Computed values

| crystal | space group | system | theory | calculated bandgap [eV] | experimental value |
|---|---|---|---|---|---|
| ZrSi5N8 | Pm, No. 6 | - | PBE | 2.60 | - |
| Sn2PI | Pmc2_1, No. 26 | -2.25% biaxial strain in the (100) plane | r²SCAN+rVV10 | 0.00 | - |
| InGaAl2N4 | R3m | - | r²SCAN+rVV10 | 1.29 | - |
| orthorhombic Ni2Ge | - | -1.5% biaxial strain in the (010) plane | PBE | 0.00 | - |
| HgGeMgO3 | Pmm2 | at 12 GPa | PBE | 0.00 | - |
| CdZnSeTe | P3m1 | - | HSE06@PBE | 1.56 | - |
| Al3SbAs2 | P3m1, No. 156 | - | PBE | 0.59 | - |
| ScCrFeCoO6 | R3, No. 146 | +2.25% shear strain between [1-100] and [0001] | r²SCAN | 1.03 | - |
| CaCO3 | Pnma, No. 62 | +2.4% biaxial strain in the (001) plane, other dimensions held | SCAN | 5.48 | - |
| YAlN2 | P3m1, No. 156 | - | PBE0 | 3.68 | - |
| SiC | P3m1, No. 156 | +3% biaxial strain in the (10-10) plane | PBEsol | 1.27 | unstrained SiC (phase not stated): band gap = 3.25 eV |
| ordered Cd0.5Mg0.5Te | P3m1, No. 156 | +1.6% biaxial strain in the (0001) plane, other dimensions held | HSE06@PBE | 2.00 | - |
| FeNi2RuSi4 | Pm, No. 6 | at 6 GPa | r²SCAN | 0.00 | - |
| TiSTe | - | freestanding sheet, on the lattice of HfSTe | PBEsol | 0.00 | - |
| Bi2Te3 | - | sheet | PBE+D4 | 1.06 | - |
| tetragonal ZrO2 | - | -1.5% biaxial strain in the (001) plane | PBE0@PBE | 6.90 | unstrained ZrO2 (tetragonal, P42/nmc): band gap = 5.8 eV |
| NaAgCl2 | R-3m, No. 166 | - | PBE0 | 4.83 | - |
| ordered Ge1.5Si1.5N4 | R-3m, No. 166 | - | HSE06@PBE | 2.81 | - |
| SrPbTi2O6 | Pmm2, No. 25 | +3% shear strain between [001] and [100] | PBEsol | 2.14 | Pb0.5Sr0.5TiO3 (alloy): optical gap = 3.55 eV (film) |
| Si6Ge5Sn | Cm, No. 8 | +1.5% shear strain between [010] and [100] | PBEsol | 0.16 | - |
| CdSnO2 | P4mm, No. 99 | - | rev-vdW-DF2 | 0.60 | - |
| TiSi5C6 | P3m1, No. 156 | - | LDA | 1.07 | - |
| cinnabar HgTe | - | - | PBE+SOC | 0.25 | HgTe (phase not stated): band gap = 0.0 eV (zero-gap material) |
| cubic perovskite TlCdCl3 | - | - | r²SCAN0 | 4.42 | - |
| Nb2TiC | P6_3/mmc, No. 194 | - | PBE | 0.00 | - |
| Zr2Si3C3Sn2 | R3m, No. 160 | on the lattice of Ge2Si3C3Sn2 | LDA | 0.00 | - |
| ordered PbTe0.25Se0.75 | Pm-3m, No. 221 | -1.2% uniaxial strain along [111] | PBEsol | 0.00 | - |
| chalcopyrite ZnGeP2 | I-42d | - | HSE06@PBE | 1.86 | band gap = 2.0 eV (single crystal, absorption edge and electroreflectance) |
| ordered ZnS0.5Se0.5 | R3m, No. 160 | at 3 GPa | HSE06@PBE | 2.77 | - |
| ordered AlP0.75As0.25 | Amm2, No. 38 | - | PBE0 | 2.72 | - |
| Mg2SnSiN4 | I-4, No. 82 | - | HSE06 | 3.43 | - |
| ordered Ga1.5Al0.5O3 | R3, No. 146 | - | GW (G0W0@PBE) | 4.90 | Ga1.5Al0.5O3 (alloy, monoclinic beta, C2/m): band gap = 5.15 eV (film, XPS energy loss onset) |